Computed values

[revTPSS] manganese tetraboride (P21/c): isotropic shear modulus = 252 GPa, isotropic Young's modulus = 586 GPa, isotropic Poisson's ratio = 0.165, elastic constant C11 = 552 GPa, elastic constant C12 = 93.2 GPa, elastic constant C13 = 117 GPa
[revPBE] chalcopyrite copper gallium diselenide (I-42d): isotropic shear modulus = 27.8 GPa, isotropic Young's modulus = 71.2 GPa, isotropic Poisson's ratio = 0.282, elastic constant C11 = 78.0 GPa, elastic constant C12 = 42.6 GPa, elastic constant C13 = 42.9 GPa
[r²SCAN+rVV10] antifluorite diberyllium boride (Fm-3m): isotropic shear modulus = 120 GPa, isotropic Young's modulus = 283 GPa, isotropic Poisson's ratio = 0.182, elastic constant C11 = 271 GPa, elastic constant C12 = 87.1 GPa, elastic constant C13 = 87.1 GPa; vs experimental value: shear modulus 130 GPa (ceramic, contains BeO and BeB2 impurities, some porosity)
[revPBE+D3] rock salt cesium hydride: isotropic shear modulus = 7.14 GPa, isotropic Young's modulus = 16.9 GPa, isotropic Poisson's ratio = 0.184, elastic constant C11 = 22.0 GPa, elastic constant C12 = 2.3 GPa, elastic constant C13 = 2.3 GPa
[DFT (r2SCAN)] rock-salt TiN (Fm-3m): isotropic shear modulus = 202 GPa, isotropic Young's modulus = 495 GPa, isotropic Poisson's ratio = 0.223, elastic constant C11 = 621 GPa, elastic constant C12 = 136 GPa, elastic constant C13 = 136 GPa; vs experimental value: shear modulus 176.2 GPa, Young's modulus 440 GPa, Poisson's ratio 0.25, C11 625 GPa (cubic), C12 165 GPa (cubic)
[RPBE] lead fluorobromide (P4/nmm) (remark: it relaxed far from the starting structure): isotropic shear modulus = 4.55 GPa, isotropic Young's modulus = 11.4 GPa, isotropic Poisson's ratio = 0.258, elastic constant C11 = 43.5 GPa, elastic constant C12 = 14.1 GPa, elastic constant C13 = 1.3 GPa
[DFT (r2SCAN)] huntite-type gadolinium iron borate: isotropic shear modulus = 56.9 GPa, isotropic Young's modulus = 155 GPa, isotropic Poisson's ratio = 0.357, elastic constant C11 = 332 GPa, elastic constant C12 = 189 GPa, elastic constant C13 = 110 GPa
[optB88-vdW] rock salt rubidium bromide (Fm-3m): isotropic shear modulus = 7.27 GPa, isotropic Young's modulus = 18.9 GPa, isotropic Poisson's ratio = 0.297, elastic constant C11 = 39.8 GPa, elastic constant C12 = 3.3 GPa, elastic constant C13 = 3.3 GPa; vs experimental value: shear modulus 6.46 GPa (rock salt, single crystal, 295 K, Hill average of single-crystal constants, ultrasonic pulse), Young's modulus 17 GPa (polycrystal, 298 K), Poisson's ratio 0.29 (polycrystal, 298 K), C11 38.63 GPa (4.2 K), C12 5 GPa (295 K)
[DFT-PBEsol] cubic strontium titanate: isotropic shear modulus = 118 GPa, isotropic Young's modulus = 292 GPa, isotropic Poisson's ratio = 0.239, elastic constant C11 = 350 GPa, elastic constant C12 = 104 GPa, elastic constant C13 = 104 GPa; vs experimental value: shear modulus 112.8 GPa (pulse-echo ultrasonics at ambient conditions), Young's modulus 267 GPa, Poisson's ratio 0.236, C11 318.1 GPa (single crystal, 293 K, ultrasonic), C12 102.7 GPa (cubic, single crystal, 298 K)
[DFT (LDA)] rock salt zirconium nitride (Fm-3m): isotropic shear modulus = 167 GPa, isotropic Young's modulus = 418 GPa, isotropic Poisson's ratio = 0.256, elastic constant C11 = 622 GPa, elastic constant C12 = 117 GPa, elastic constant C13 = 117 GPa; vs experimental value: shear modulus 160 GPa, Young's modulus 510 GPa (fcc), Poisson's ratio 0.25, C11 471 GPa (rock salt), C12 88 GPa (295 K, neutron scattering)
[hybrid DFT (HSE06)] ceria (CeO2) (Fm-3m): isotropic shear modulus = 82.7 GPa, isotropic Young's modulus = 219 GPa, isotropic Poisson's ratio = 0.325, elastic constant C11 = 402 GPa, elastic constant C12 = 111 GPa, elastic constant C13 = 111 GPa; vs experimental value: shear modulus 82.7 GPa (cubic fluorite, ceramic, ultrasonic shear sound speed and XRD density), Young's modulus 249 GPa (fluorite, polycrystal, 298 K), Poisson's ratio 0.311 (cubic), C11 403 GPa (Brillouin scattering), C12 105 GPa (fluorite, single crystal, 298 K)
[DFT-PBE] zircon-type gadolinium vanadate: isotropic shear modulus = 44.8 GPa, isotropic Young's modulus = 119 GPa, isotropic Poisson's ratio = 0.333, elastic constant C11 = 209 GPa, elastic constant C12 = 40.5 GPa, elastic constant C13 = 78.5 GPa
[BEEF-vdW] Mg7Si4O14(OH)2 (C2): isotropic shear modulus = 84.2 GPa, isotropic Young's modulus = 207 GPa, isotropic Poisson's ratio = 0.231
[MS2] Si2ON2 (Cmc21): isotropic shear modulus = 99.6 GPa, isotropic Young's modulus = 238 GPa, isotropic Poisson's ratio = 0.197, elastic constant C11 = 312 GPa, elastic constant C12 = 74.2 GPa, elastic constant C13 = 47.8 GPa; vs experimental value: shear modulus 100 GPa (ceramic, extrapolated to zero porosity, MgO additive, ultrasonic phase comparison), Young's modulus 220 GPa (ceramic, hot-pressed), Poisson's ratio 0.2 (polycrystal, 100% dense, ultrasonic pulse-echo overlap and resonance)
[B3LYP] chalcopyrite ZnSiP2 (I-42d): isotropic shear modulus = 58.3 GPa, isotropic Young's modulus = 142 GPa, isotropic Poisson's ratio = 0.215, elastic constant C11 = 139 GPa, elastic constant C12 = 51.3 GPa, elastic constant C13 = 57.2 GPa
[HSEsol] vaesite (nickel disulfide): isotropic shear modulus = 74.5 GPa, isotropic Young's modulus = 179 GPa, isotropic Poisson's ratio = 0.201, elastic constant C11 = 206 GPa, elastic constant C12 = 46.6 GPa, elastic constant C13 = 46.6 GPa
[optB86b-vdW] beta-lithium gallate: isotropic shear modulus = 46.7 GPa, isotropic Young's modulus = 120 GPa, isotropic Poisson's ratio = 0.281, elastic constant C11 = 169 GPa, elastic constant C12 = 70.7 GPa, elastic constant C13 = 53.6 GPa
[HSE06+D3] zinc-blende InSb (F-43m): isotropic shear modulus = 24.9 GPa, isotropic Young's modulus = 64.1 GPa, isotropic Poisson's ratio = 0.289, elastic constant C11 = 71.8 GPa, elastic constant C12 = 40.0 GPa, elastic constant C13 = 40.0 GPa; vs experimental value: shear modulus 22.1 GPa (isotropic average of measured elastic constants), Young's modulus 61.9 GPa (zincblende, isotropic polycrystal average), Poisson's ratio 0.298 (isotropic average of measured elastic constants), C11 67.2 GPa (zincblende, 298 K), C12 36.7 GPa (ZnS type, single crystal, adiabatic)
[vdW-DF3-opt2] cubic indium oxide: isotropic shear modulus = 58.3 GPa, isotropic Young's modulus = 155 GPa, isotropic Poisson's ratio = 0.331, elastic constant C11 = 230 GPa, elastic constant C12 = 115 GPa, elastic constant C13 = 115 GPa; vs experimental value: In2O3 (phase not stated): Young's modulus 160.03 GPa (film, 298 K, crystallised by plasma bombardment at -800 V bias, on glass, 30 nm indentation depth, nanoindentation)
[r²SCANh] nickelphosphide (trinickel phosphide): isotropic shear modulus = 60.9 GPa, isotropic Young's modulus = 168 GPa, isotropic Poisson's ratio = 0.378, elastic constant C11 = 282 GPa, elastic constant C12 = 213 GPa, elastic constant C13 = 192 GPa
[vdW-DF2] CaTi2O4-type magnesium chromite: isotropic shear modulus = 80.7 GPa, isotropic Young's modulus = 209 GPa, isotropic Poisson's ratio = 0.294, elastic constant C11 = 321 GPa, elastic constant C12 = 103 GPa, elastic constant C13 = 64.6 GPa
[rev-vdW-DF2] strontium nitrate (Pa-3): isotropic shear modulus = 13.4 GPa, isotropic Young's modulus = 35.8 GPa, isotropic Poisson's ratio = 0.333, elastic constant C11 = 46.2 GPa, elastic constant C12 = 30.3 GPa, elastic constant C13 = 30.3 GPa; vs experimental value: shear modulus 11.5 GPa (293 K, Hill average of single-crystal elastic constants), Young's modulus 30.9 GPa (293 K, Hill average of single-crystal elastic constants), Poisson's ratio 0.302 (298 K, Hill average of single-crystal elastic constants), C11 42.55 GPa (cubic, single crystal, 293 K), C12 29.21 GPa (cubic, single crystal, 293 K)
[r²SCAN+D4] rhenium tetraboride (P63/mmc): isotropic shear modulus = 245 GPa, isotropic Young's modulus = 589 GPa, isotropic Poisson's ratio = 0.200, elastic constant C11 = 610 GPa, elastic constant C12 = 126 GPa, elastic constant C13 = 121 GPa
[vdW-DF-cx] hcp lutetium: isotropic shear modulus = 35.5 GPa, isotropic Young's modulus = 86.1 GPa, isotropic Poisson's ratio = 0.215, elastic constant C11 = 99.0 GPa, elastic constant C12 = 29.3 GPa, elastic constant C13 = 23.6 GPa; vs experimental value: shear modulus 27.2 GPa (hcp), Young's modulus 68.4 GPa (hcp, 300 K), Poisson's ratio 0.265, C11 86.23 GPa (hcp, single crystal, 300 K, adiabatic), C12 32 GPa (single crystal, ultrasonic), C13 28.3 GPa (hcp, single crystal, 77.2 K)